Computed values

Crystal, Symmetry, Case, lab value, Functional, Remark, Theoretical band gap [eV]
Cu2ZnGeSe4, Pmn21, -, Cu2ZnGeSe4 (phase not stated): band gap 1.63 eV (direct), SOGGA11-X, -, 2.80
K2LiScBr6, I4/m, -, -, r²SCAN+rVV10, -, 3.57
CuZnHgBTe4, I-4, -, -, DFT-HSE06, -, 1.11
chalcopyrite-type ZnSnSb2, -, -, "band gap 0.4 eV (chalcopyrite, 298 K)", DFT-HSE06, -, 0.50
CoAuAg4Sn6, P-3m1, on the lattice of CoAuCu4Sn6, -, SG4, -, 0.00
InCuGaF6, P312, -, -, vdW-DF-cx, "doubtful: a missing or small moment may come from starting with too little spin, or none", 0.00
Nb3WFe2, P4/mmm, spins alternating (110) planes, -, SCAN, -, 0.00
C8H8I4, P21/c, on the lattice of C8H8Br4, -, r²SCAN+D3(BJ), -, 2.52
Ga2AlPAs2, Imm2, -3% biaxial strain in the (010) plane, -, HSE06@PBE, -, 1.46
Li2MnZrSe4, P2/m, spins alternating (010) planes, -, DFT-HSE06, -, 0.83
Sr3In2SnGe, Imm2, -, -, DFT-PBEsol, -, 0.00
NiAs-type MgTe, -, +0.5% uniaxial strain along [1-100], "unstrained MgTe (zincblende, F-43m): band gap 3.4 eV (direct, low temperature)", DFT-HSE06, -, 1.45
Pd4MnNi4, I4/mmm, -, -, EV93, -, 0.00
Ba3SrCo2O9, P-3m1, on the lattice of Ba3SrIr2O9, -, DFT-r2SCAN, doubtful, 0.00
NbV3, P4/nmm, -, -, MS1, -, 0.00
HgPb3S3Se, R3m, -, -, HSE12, -, 1.19
Y3Pd2Zn4, C2/m, -, -, DFT-r2SCAN, -, 0.00
Li2HgGeS3Se, Cc, -, -, DFT-HSE06, -, 2.45
Sr2Pb3O8, C2/m, on the lattice of Sr2Sn3O8, -, evGW@r²SCAN, -, 3.50
CsYCdCl6, P312, -, -, DFT-PBEsol, -, 4.13
RuAl2, I4/mmm, +1.5% biaxial strain in the (100) plane, "unstrained RuAl2 (Fddd): band gap 0.3 eV (polycrystal, 95% dense, Arrhenius fit of resistivity above 500 K)", BLYP, -, 0.00
Ca2CdO3, C2/c, -, -, Hartree-Fock, -, 11.57
Sr3PbH2, Cmcm, -, -, HISS, -, 0.63
Cu2Ge, Pnma, -, -, TM, -, 0.00